Calculated properties

AlB2-type zirconium boride
functional: r²SCAN
resistivity ρ at 300 K: 5.2 μΩ-cm
observed: resistivity 9.2 μΩ cm (298 K)

NiAs-type SnCu, +2.4% (0001) biaxial strain
functional: GGA-PBEsol
unit-cell parameter a: 4.221 Å
lattice constant c: 4.913 Å
theoretical density: 7.984 g/cm^3
avg. NN distance r_NN: 2.593 Å
d_min(Sn–first shell): 2.729 Å
distance from tin to the furthest atom in its first coordination sphere: 2.729 Å
observed: unstrained SnCu (NiAs type, P63/mmc): a = 4.198, c = 5.096 Å (298 K)

nickel diselenide in Pa-3, #205, cell parameters taken from NiP2
functional: GGA-PBEsol
theoretical VBM–CBM gap: 0.00 eV

InAuPdSn in P3m1, #156
functional: DFT-LDA
E_f: -0.40 eV/atom

AlBN2 in R3m, #160
functional: PET-OMAD-S (machine-learned potential)
average lattice thermal conductivity at 300 K: 35.32 W m-1 K-1
in-plane (⊥ c) lattice thermal conductivity at 300 K: 32.12 W m-1 K-1
κ_L along the c axis at 300 K: 41.70 W m-1 K-1
direction-averaged lattice contribution to the thermal conductivity at 300 K with every element isotopically pure: 35.75 W m-1 K-1

osbornite (titanium mononitride), +3.6% [001] uniaxial strain
functional: r²SCAN
phonon contribution to the basal-plane electrical resistivity at 300 K: 17.92 μΩ-cm
phonon contribution to the c-axis resistivity at 300 K: 34.12 μΩ-cm
λ: 0.972
electron mean free path at 300 K: 3.045 nm
observed: unstrained TiN (NaCl type, Fm-3m): resistivity 22 μΩ cm; unstrained TiN (face-centred cubic, Fm-3m): resistivity 25 μΩ cm (298 K)

L12 ScGa3 in Pm-3m, -2.25% biaxial strain in the (111) plane, other dimensions held
functional: GGA-PBE
D(E) averaged from about 0.2 eV below to about 0.2 eV above E_F: 0.431 states/eV per atom
energy difference ΔE with respect to the unstrained lattice: 10.89 meV per atom
mean in-plane stress σ_∥ (positive = tensile): -4.435 GPa

Rb3AgCl4 in Pm-3m, #221
functional: DFT-LDA
remark: doubtful: the cell and its end members may not have kept one structure
mixing energy relative to RbCl and AgCl in the Fm-3m structure: 123.4 meV per atom

C54-titanium disilicide
functional: MACE-MPA-0 (machine-learned potential)
cell volume per atom: 14.0 Å3/atom
observed: volume 14.14 Å³/atom (diffraction)

KLiSe in P4/nmm, +0.75% biaxial strain in the (110) plane
functional: GGA-PBEsol
remark: without LO-TO splitting
highest-frequency Γ mode without LO–TO splitting: 372 cm⁻¹

GeSi3 in P3m1, -1.6% biaxial strain in the (0001) plane
functional: GGA-PBEsol
remark: without LO-TO splitting
highest-frequency Γ mode without LO–TO splitting: 507 cm⁻¹
observed: Si0.75Ge0.25 (diamond-type random alloy, Fd-3m): highest zone-centre phonon 502 cm⁻¹ (film, 300 K, Raman scattering)

magnesia in Fm-3m, #225, -2.4% (001) biaxial strain
functional: GGA-PBEsol
lowest ω_opt(Γ) (< 0 if imaginary): 323.5 cm⁻¹

TiRu2Al in Fm-3m, #225, cell parameters taken from TiNi2Al
functional: r²SCAN
D(E) averaged from about 0.2 eV below to about 0.2 eV above E_F: 0.781 states/eV per atom
average v_F: 3.775 10⁵ m/s
ħω_p (directional average): 5.385 eV
direction-averaged ρλ: 7.454 10⁻¹⁶ Ω m²

Cs2GeF6 in Fm-3m
functional: GGA-PBEsol
cell volume per atom: 19.9 Å3/atom
observed: volume 20.18 Å³/atom (diffraction)

ScYAl2N4 in P4mm, #99
functional: GGA-PBEsol
E_f: -1.49 eV/atom

tetragonal Cu3AsS4
functional: PET-MAD-S 1.6 (machine-learned potential)
G_H: 32.55 GPa
Young's modulus E in the Hill approximation: 85.92 GPa
elastic modulus C11: 105.2 GPa
elastic modulus C12: 66.44 GPa
elastic modulus C13: 66.88 GPa
elastic modulus C33: 105.2 GPa
observed: Cu3AsS4 (phase not stated): shear modulus 47.5 GPa (298 K, ultrasound), Young's modulus 132 GPa (298 K)